CdHfAs$_{2}$O$_{8}$ [I-4m2], (001) biaxial strain, ε = -1.6% by PBE → calculated smallest direct gap 3.157 eV
ordered Hf$_{0.75}$Ti$_{0.25}$Se$_{2}$ [C2/m] by vdW-DF-cx → energy of formation -1.20 eV/atom
tetragonal BiOBr [P4/nmm], uniaxial [100] strain of +1.5%, laterally clamped by optB88-vdW (remark: without LO-TO splitting) → top optical phonon 425 cm-1
Ba$_{3}$Sn$_{2}$TiO$_{9}$ [P4/mmm], (100)-plane biaxial strain: +1.6%, cell clamped out of plane by r²SCAN → mean electron mass 0.25 m_e
Na$_{3}$Li$_{3}$Cl$_{4}$I$_{2}$ [P2/m], (100) biaxial strain, ε = +1.5% by PET-MAD-S 1.6+D3(BJ) (machine-learned potential) → volume 22.5 Å³/atom
GaB$_{4}$N$_{5}$ [R3m], (10-10) biaxial strain, ε = -1% by r²SCAN → mean electron mass 0.47 m_e
Ta$_{3}$VO$_{10}$ [Pm], +2% uniaxial strain parallel to [100] by HSE06 → calculated smallest direct gap 3.122 eV
MoVC2 [R-3m] by LDA → density of states within about 0.2 eV of the Fermi level 0.545 states/eV per atom, mean Fermi velocity 5.225 10⁵ m/s
Li$_{4}$CuAsF$_{3}$ [P6/mmm], applied [0001]–[11-20] shear of +3.6% by PBEsol+D3 → density of states within about 0.2 eV of the Fermi level 0.444 states/eV per atom
CrSiTe$_{3}$ [R-3] by LDA → net moment 0.60 μB/atom; vs expt.: saturation moment per atom = 0.572 μB (single crystal, 2 K, SQUID magnetometry)
ordered Ga$_{0.75}$Al$_{0.25}$As [Pm], (001) biaxial strain, ε = +2% by GFN1-xTB (tight binding) → energy relative to the unstrained cell 6.711 meV/atom, mean in-plane stress, positive in tension 2.199 GPa
tetragonal TiH$_{2}$, (001) biaxial strain, ε = -0.8% by PBEsol → density of states within about 0.2 eV of the Fermi level 0.446 states/eV per atom, mean Fermi velocity 2.201 10⁵ m/s, energy relative to the unstrained cell 0.604 meV/atom, mean in-plane stress, positive in tension -1.003 GPa
In3AlO6 [R3], +1.6% biaxial strain in the (0001) plane by PBEsol → lattice constant a 5.422 Å, lattice constant c 13.87 Å, density 6.596 g/cm³, mean distance to the nearest neighbour 2.012 Å, shortest distance from In to its first shell of neighbours 2.125 Å, longest distance from In to its first shell of neighbours 2.288 Å
Sc$_{2}$MgSnO$_{6}$ [P-6m2] by PBE → calculated band gap 1.36 eV
CaGeCO [P3m1] by r²SCAN → volume 17.1 Å³/atom
PaN [Fm-3m] by MACE-MPA-0 (machine-learned potential) → energy of formation -1.72 eV/atom
TbFeAl [Amm2] by PBE → lattice constant a 8.731 Å, lattice constant b 5.411 Å, lattice constant c 9.234 Å
c-ZrO$_{2}$ by GW (G₀W₀@PBE) → calculated smallest direct gap 5.179 eV; vs expt.: ZrO2 (monoclinic, P21/c): smallest direct gap = 5.3 eV (electron energy loss spectroscopy)
ordered Cd$_{0.25}$Zn$_{0.75}$S [P3m1] by LDA (remark: without LO-TO splitting) → top optical phonon 371 cm-1
PtCoSi4 [R-3m], at 16 GPa by PBE → density of states within about 0.4 eV of the Fermi level 0.205 states/eV per atom
Hf$_{3}$ZrS$_{5}$Se$_{3}$ [Cm], (100) biaxial strain, ε = -0.5% by PBE+D3(BJ) → volume 22.6 Å³/atom
InPbI$_{3}$ [Cmcm] by PBEsol → mean electronic relative permittivity 7.843, long-wavelength refractive index (mean over directions) 2.801
WTiO$_{4}$ [Imm2], (001) biaxial strain, ε = +2.4% by PBEsol → longest distance from W to its first shell of neighbours 2.047 Å, strain normal to the (001) plane -4.809 %
SrCaNi5Zn5 [Cmm2], +3% uniaxial strain along [100], other dimensions held by PBE → calculated band gap 0.00 eV